Calculated properties

| Crystal | Space group | System | Theory | Remark | Result | measured |
|---|---|---|---|---|---|---|
| WLa2O6 | I-42m | - | PBE | doubtful | m_h* (harmonic average over directions) 2.304 m₀ | - |
| AlGa6InN8 | Cm | uniaxial strain ∥ [100]: -3% | PBEsol+D3(BJ) | - | m_h* (harmonic average over directions) 0.492 m₀ | - |
| Cd2SnPb2Se5 | R3m | at the lattice parameters of Pb2SnCd2S5 | PBEsol | - | average nearest-neighbor distance 2.794 Å; avg. NN distance at the Se site (6 neighbors) 2.834 Å | - |
| ordered Si0.125Ge0.875 | P-43m | -0.5% isotropic strain within the (001) plane | SevenNet-l3i5 (machine-learned potential) | - | strain energy E_s 0.383 meV atom⁻¹; direction-averaged in-plane stress σ_ip (positive for tension) -0.530 GPa | - |
| PtCo | P4/mmm | at the lattice parameters of PdPt | PBEsol | - | average nearest-neighbor distance 2.750 Å; avg. NN distance at the Co site (12 neighbors) 2.751 Å | - |
| C5SnN8 | I-4 | at p = 6 GPa | PBEsol | - | a 6.500 Å; lattice constant c 5.539 Å; D_calc 4.128 g cm⁻³; average nearest-neighbor distance 1.383 Å; smallest first-neighbour distance of tin 2.027 Å; longest center-to-vertex distance in the Sn coordination polyhedron 2.027 Å | - |
| SbTe | Fm-3m | - | SevenNet-l3i5 (machine-learned potential) | - | cell volume per atom 31.8 Å³ per atom | - |
| Au5K | P6/mmm | - | PBE | - | density of states within about 0.2 eV of the Fermi energy 0.226 states/eV per atom | - |
| KTaO3 | R3m | - | PBE | - | D_calc 6.805 g cm⁻³; average nearest-neighbor distance 2.132 Å; a 5.697 Å; lattice constant c 6.982 Å; avg. NN distance at the K site (6 neighbors) 2.829 Å | KTaO3 (cubic perovskite, Pm-3m): density 7.012 g/cm³ |
| Cd2SeS | Pmn21 | +0.5% biaxial strain in the (001) plane | PBE | - | lowest zone-center optical phonon frequency (negative if imaginary) 38.45 cm-1 | - |
| CdFe2La2 | Pbam | - | PBE | - | a 7.455 Å; b-axis length 15.31 Å; lattice constant c 4.148 Å | - |
| MoNb | Pm-3m | - | LDA | - | cell volume per atom 16.0 Å³ per atom | - |
| HgTe | P3221 | - | PBE | - | K_0 11 GPa | HgTe (zincblende, F-43m): bulk modulus 42.3 GPa |
| 2H-aluminum nitride | - | - | CHGNet 0.3.0+D3(BJ) (machine-learned potential) | - | cell volume per atom 10.4 Å³ per atom | volume 10.43 Å³/atom (diffraction) |
| HCoSe2 | Cmcm | - | PBEsol | - | density of states within about 0.2 eV of the Fermi energy 0.379 states/eV per atom | - |
| AlAuO2 | R-3m | relaxed from R-3m | MACE-MPA-0 (machine-learned potential) | - | cell volume per atom 11.5 Å³ per atom | - |
| InGa2N3 | R3 | -2.4% biaxial strain in the (0001) plane | SevenNet-0 (machine-learned potential) | - | strain energy E_s 15.28 meV atom⁻¹; direction-averaged in-plane stress σ_ip (positive for tension) -8.106 GPa | - |
| Zr2ScKO6 | Amm2 | - | SevenNet-l3i5 (machine-learned potential) | without LO-TO splitting | highest phonon wavenumber at q = 0 (without LO–TO splitting) 759 cm-1 | - |
| L12 Ni3Ge | Pm-3m | - | vdW-DF2 | without LO-TO splitting | highest phonon wavenumber at q = 0 (without LO–TO splitting) 276 cm-1 | - |
| Li2Ga | P-62m | - | rev-vdW-DF2 | doubtful | density of states within about 0.2 eV of the Fermi energy 0.352 states/eV per atom | - |
| VY2PO8 | I-4m2 | -1% isotropic strain within the (001) plane | r²SCAN | - | cell volume per atom 12.5 Å³ per atom | - |
| trigonal tellurium | - | - | r2SCAN+rVV10 | without LO-TO splitting | highest phonon wavenumber at q = 0 (without LO–TO splitting) 137 cm-1 | highest zone-centre phonon 142 cm⁻¹ (Raman) |
| SnGeSe4 | P-3m1 | - | LDA | doubtful: it includes the strain energy of another functional's geometry | ΔE_f -0.21 eV/atom | - |
| Pb4SeTe3 | P4/mmm | - | PBEsol | - | G_H 27.42 GPa; modulus of elasticity (Hill average) 68.77 GPa; elastic tensor component C11 82.73 GPa; elastic tensor component C12 52.25 GPa; elastic tensor component C13 6.04 GPa | - |